When Tl<sub>2</sub>Ga<sub>2</sub>SeTe<sub>3</sub> (space group Cmcm) is calculated with MACE-MPA-0 (machine-learned potential), the formation energy is -0.44 eV/atom.

We ran PBEsol on GeHfO4 (space group P21/m) and found that its computed smallest direct gap is 4.187 eV.

We ran PBEsol on MoCrSi2 (space group P21) and found that its lattice constant a is 4.707 Å, its lattice constant b is 4.735 Å, its lattice constant c is 4.711 Å, its density is 6.456 g/cm³, its mean distance to the nearest neighbour is 2.377 Å and its β of the conventional cell is 90.70 °.

We ran PW91 on the (10-10) surface of PdNi (space group R-3m) (3.8 Å film) and found that its magnetic moment is 0.57 μB/atom.

We ran SCAN on substitutional Cd on the Al site (site 1 of 5) in NbWAl<sub>10</sub> (space group P312) (10% Cd doping) and found that its density of states within about 0.4 eV of the Fermi level is 0.436 states/eV per atom.

We ran PBEsol on the (100) surface of Ti5NbN6 (space group C2/m) (4.5 Å film) (remark: doubtful) and found that its density of states within about 0.2 eV of the Fermi level is 0.537 states/eV per atom.

We ran rVV10 on a 2D form of MoSeTe (space group Pmn2<sub>1</sub>) (1 monolayer) (remark: doubtful) and found that its electron affinity is 4.94 eV.

We ran PBEsol on InNbO<sub>4</sub> (space group P2/c) and found that its computed widest gap near the Fermi level is 3.216 eV and its computed gap between filled and empty levels is 3.216 eV.

In experiments on Mn2P2O7 (C2/m), the volume is 11.45 Å³/atom (diffraction). We ran PET-OMat-S (machine-learned potential) on thortveitite-type Mn<sub>2</sub>P<sub>2</sub>O<sub>7</sub> and found that its volume is 11.9 Å³/atom.

We ran PET-OMat-S (machine-learned potential) on substitutional Sb on the Ti site in Ba<sub>2</sub>NbTiO<sub>6</sub> (space group P4/mmm) (1 out of 4) and found that its substitution energy is 5.71 eV.

When HfTiNb<sub>2</sub>O<sub>8</sub> (space group C222) is calculated with SevenNet-0 (machine-learned potential), the highest zone-centre vibration of the computed cell is 611.1 cm⁻¹ and the energy of mixing from HfTi3O8 and HfNb3O8 in the C222 structure is -4.388 meV/atom.

We ran PBE on MgZnO<sub>2</sub> (11-20) (space group P3m1) (t<sub>film</sub> = 9.9 Å) and found that its mean distance to the nearest neighbour is 1.950 Å, its distance between the film's outermost nuclei is 8.318 Å and its shortest distance between two atoms is 1.888 Å.

When Co2HfSi2 (space group I4/mmm) is calculated with revPBE, the computed band gap is 0.00 eV.

We ran HSE06@PBE on Y<sub>2</sub>SSe<sub>2</sub> (11-20) (space group P-6m2) (t<sub>film</sub> = 4.4 Å) and found that its ionization potential is 5.50 eV.

We ran PBE on TiIrO<sub>4</sub> (010) (space group Cmmm) (t<sub>film</sub> = 6.5 Å) and found that its density of states within about 0.2 eV of the Fermi level is 0.648 states/eV per atom.

As measured, bulk La (fcc, Fm-3m) has a band gap of 0 eV (a metal, no gap). We ran PBEsol on hexagonal close-packed La (0001) (t<sub>film</sub> = 11.9 Å) and found that its computed band gap is 0.00 eV.